Computed values

Compound & Symmetry & Case & measured & Theory & Remark & Result \\
\hline
Cu4HfGeO8 & C2/m & - & - & SevenNet-l3i5 (machine-learned potential) & - & volume 11.2 Å³ per atom \\
Na3Sc3Ga2N6 & P-6 & +1.6% biaxial strain in the (0001) plane, other dimensions held & - & HSE06 & - & theoretical band gap 0.78 eV \\
SbOCl & P4/nmm & - & - & HSE06 & - & theoretical band gap 2.68 eV \\
HfZrIr2Co2Cd2 & P-4m2 & on the lattice of HfZrIr2Co2In2 & - & MACE-MPA-0 (machine-learned potential) & - & elastic constant C44 88.64 GPa; Poisson's ratio (Hill average) 0.364; longitudinal speed of sound in a polycrystal 4.180 km/s; transverse speed of sound in a polycrystal 1.932 km/s; elastic Debye temperature 254.7 K \\
C3H9ClGe & P21/m & at 4 GPa & - & r²SCAN+D3(BJ) & - & hole mass (harmonic mean over directions) 1.346 m_e \\
In3PAs2 & P4/mmm & keeping the In3PSb2 lattice & - & r2SCAN & - & mean distance to the nearest neighbour 3.115 Å; mean distance from the As site to its 13 nearest neighbours 3.395 Å \\
TiCrIr6 & P-6m2 & - & - & r2SCAN & - & formation energy -0.46 eV per atom \\
La2Pd4Al3Si & P-4m2 & biaxial ε∥ = +1.6%, (100) plane & - & optB88-vdW & doubtful & density of states within about 0.2 eV of the Fermi level 0.635 states/eV per atom \\
Ag2HgSnSTe3 & Cm & biaxial ε∥ = +1.6%, (010) plane & - & GW (G0W0 from r²SCAN) & - & theoretical band gap 0.31 eV \\
SrOsF6 & R-3m & - & - & r²SCANh & - & volume 13.3 Å³ per atom \\
Mn3Ir13 & Amm2 & - & - & PET-OMat-S (machine-learned potential) & not the ground state & volume 14.2 Å³ per atom \\
CdSc2HfO6 & P-6m2 & - & - & M11-L & - & reflectance at 589 nm 12.40 %; refractive index at 589 nm 2.086; extinction coefficient at 589 nm 0.038; refractive index at 193 nm 2.131; extinction coefficient at 193 nm 1.058 \\
GeW4Se10 & P-3m1 & - & - & r²SCAN+rVV10 & - & volume 21.2 Å³ per atom \\
C16H10CdN4O2 & P-1 & - & - & LAK & doubtful: it includes the strain energy of another functional's geometry & formation energy -0.20 eV per atom \\
rock-salt InP & Fm-3m & -0.5% biaxial strain in the (001) plane & - & MS2 & - & density of states within about 0.2 eV of the Fermi level 0.504 states/eV per atom; mean Fermi velocity 7.016 10⁵ m/s \\
In2Se3S2 & Cm & - & - & PBEsol+D3 & - & theoretical band gap 1.50 eV \\
MnNiSn & Cmcm & - & - & r2SCAN & - & formation energy -0.18 eV per atom \\
Ti2TaRh & Ama2 & - & - & SevenNet-0 (machine-learned potential) & without LO-TO splitting & highest zone-center phonon 206 cm⁻¹ \\
Pd4CuAgSn2 & P4/nmm & pressurized to 16 GPa & - & WC & - & density of states within about 0.4 eV of the Fermi level 0.368 states/eV per atom \\
CsGaCdCl6 & P312 & - & - & SCAN & doubtful: it includes the strain energy of another functional's geometry & formation energy -1.57 eV per atom \\
Fe3PtCo4 & P4/mmm & - & - & AM05 & - & magnetic moment 1.91 μB per atom \\
CrGa2 & P6/mmm & - & - & LDA & doubtful: it relaxed to a cell whose proportions differ from the given one's by over 8%; without LO-TO splitting & highest zone-center phonon 258 cm⁻¹ \\
Hf3Zr2RuN6 & P3m1 & - & - & PBEsol & without LO-TO splitting & highest zone-center phonon 649 cm⁻¹ \\
NaAs3O4Br2 & Amm2 & - & - & DD-RSH-CAM+SOC & - & theoretical smallest direct gap 2.873 eV \\
Cd2Mg2Se3Te & P3m1 & - & - & HSE06 & - & onset of strong absorption (10 per μm) 3.440 eV; reflectance at 589 nm 18.12 %; refractive index at 589 nm 2.482; extinction coefficient at 589 nm 0.039; refractive index at 193 nm 2.224; extinction coefficient at 193 nm 1.905 \\
Hg3BeS4 & Amm2 & - & - & PET-OMAD-S (machine-learned potential) & without LO-TO splitting & highest zone-center phonon 487 cm⁻¹ \\
C5H9Br4Hg2NO2 & P1 & - & - & rVV10 & doubtful: the cell isn't fully relaxed & electron effective mass 0.73 electron masses \\
W2Ru2Cu3Ni & Cm & - & - & MACE-MPA-0 (machine-learned potential) & - & transverse speed of sound in a polycrystal 2.585 km/s; elastic Debye temperature 365.4 K \\
Ba3ScMn2O9 & P-3m1 & - & - & TM & doubtful: it includes the strain energy of another functional's geometry & formation energy -2.64 eV per atom \\
V2GaC & P63/mmc & -1% uniaxial strain along [1-100] & - & PBEsol & - & density of states within about 0.2 eV of the Fermi level 0.561 states/eV per atom; energy relative to the unstrained cell 1.142 meV/atom; uniaxial stress, positive in tension -3.135 GPa \\
FeO (iron(II) oxide) & P6_3/mmc & ++− spin pattern & FeO (Fm-3m): ordered moment 4.03 μB (for Fe, for the composition Fe₀.₉₉O, at 8 K, by neutron diffraction, on a powder) & LDA+U & - & density of states within about 0.4 eV of the Fermi level 0.856 states/eV per atom; spin polarisation near the Fermi level -24.62 %; largest spin moment on one atom 3.709 μB; energy relative to the parallel start 108.4 meV per Fe atom \\
LaYSbBi & R3m & - & - & PBEsol & without LO-TO splitting & highest zone-center phonon 163 cm⁻¹ \\